When GaLaSe₂ (P2₁, monoclinic) (+3% (001) biaxial strain, out-of-plane dimension fixed) is calculated with B1WC, the computed direct band gap is 1.516 eV.

We ran hybrid DFT (HSE06) on zinc-blende MgTe and found that its computed direct band gap is 3.257 eV. When it is measured, the band gap is 3.5 eV (quoted in the Experimental column of Table 1).

When SrS₂ (I4/mcm, tetragonal) (P = 4.5 GPa) is calculated with PBEsol+D3(BJ), the computed direct band gap is 1.694 eV.

We ran DD-PBE0 on NbAlO₄ (Cmmm, orthorhombic) (uniaxially strained by +3% along [100], zero transverse strain) and found that its computed direct band gap is 3.179 eV.